DFT results

ullmannite-type PdSbSe was studied in DFT-PBEsol, where its volume per atom equals 21.0 Å³ per atom. In experiments on PdSbSe (P213), the volume is 21.02 Å³/atom (diffraction).
Within DFT-HSE06, Ba5AuZn4 (space group P4/mmm) (+0.75% uniaxial strain along [100]) is found to have a volume per atom of 34.7 Å³ per atom.
trigonal W$_2$V$_2$STe$_7$ (space group P3m1) was studied in r2SCAN+rVV10, where its unit-cell edge length a equals 3.517 angstrom, its lattice parameter c equals 27.80 angstrom, its crystal density equals 7.778 g cm⁻³, its average nearest-neighbour interatomic distance equals 2.664 angstrom, its distance from tellurium to the closest atom in its first coordination shell equals 2.686 angstrom and its maximum distance from Te to its first-shell neighbors equals 2.740 angstrom.
monoclinic HfTi$_2$O$_6$ (space group C2/m) was studied in DFT-r2SCAN, where its hole conductivity effective mass (directional harmonic mean) equals 1.097 m0.